Formula & Symmetry & measured & Functional & V/N [Å³ per atom] \\
\hline
rock-salt YAs & Fm$\bar{3}$m & volume = 24.21 Å³/atom (diffraction) & rSCAN & 24.6 \\
GaSb3N4 & P-43m & - & DFT (PBE) & 17.1 \\